DFT results

B2PtRh (I-4m2), external pressure of 3 GPa by DFT-PBEsol (remark: without LO-TO splitting) => highest-frequency Γ mode without LO–TO splitting 821 1/cm
ordered Mg0.5Hg0.5S (C2/m) by DFT-r2SCAN (remark: without LO-TO splitting) => highest-frequency Γ mode without LO–TO splitting 359 1/cm
Zr3Sn (P63/mmc) by CHGNet 0.3.0 (machine-learned potential) (remark: without LO-TO splitting) => highest-frequency Γ mode without LO–TO splitting 134 1/cm
NaRhTe2 (R-3m) by DFT-PBEsol (remark: without LO-TO splitting) => highest-frequency Γ mode without LO–TO splitting 207 1/cm
ordered CdBeS1.5Se0.5 (R3m), uniaxial [1-100] strain of -1.5% by DFT-PBEsol (remark: without LO-TO splitting) => highest-frequency Γ mode without LO–TO splitting 613 1/cm
B2Co3Y (P6/mmm), external pressure of 20 GPa by DFT-r2SCAN (remark: without LO-TO splitting) => highest-frequency Γ mode without LO–TO splitting 696 1/cm
NbVIr2 (P4/mmm) by DFT-PBEsol (remark: without LO-TO splitting) => highest-frequency Γ mode without LO–TO splitting 301 1/cm
HNTi (F-43m) by DFT-HSE06 (remark: without LO-TO splitting) => highest-frequency Γ mode without LO–TO splitting 1154 1/cm
IrNi3Y2 (R-3m) by HISS+SOC (remark: without LO-TO splitting) => highest-frequency Γ mode without LO–TO splitting 267 1/cm
Al3AsP2 (I-4m2), biaxially strained by +1% in the (001) plane by GFN1-xTB (tight binding) (remark: without LO-TO splitting) => highest-frequency Γ mode without LO–TO splitting 398 1/cm
AuNb2Pt (P4/mmm) by DFT-PBEsol (remark: without LO-TO splitting) => highest-frequency Γ mode without LO–TO splitting 233 1/cm
Cs3SO4F (P-43m) by DFT-PBEsol (remark: without LO-TO splitting) => highest-frequency Γ mode without LO–TO splitting 1057 1/cm
Mn2AlSi2 (P-3m1) by DFT-r2SCAN (remark: not the ground state; without LO-TO splitting) => highest-frequency Γ mode without LO–TO splitting 457 1/cm
NiSiTi (C2/m) by DFT-PBEsol (remark: without LO-TO splitting) => highest-frequency Γ mode without LO–TO splitting 476 1/cm
4H-zinc(II) sulfide (P63mc), uniaxial [11-20] strain of -2% by DFT-r2SCAN (remark: without LO-TO splitting) => highest-frequency Γ mode without LO–TO splitting 343 1/cm [experiment: unstrained ZnS (F-43m): highest zone-centre phonon 277.5 cm⁻¹ (16 K, Raman scattering)]
CdBe6S7 (R3m) by DFT-PBEsol (remark: without LO-TO splitting) => highest-frequency Γ mode without LO–TO splitting 657 1/cm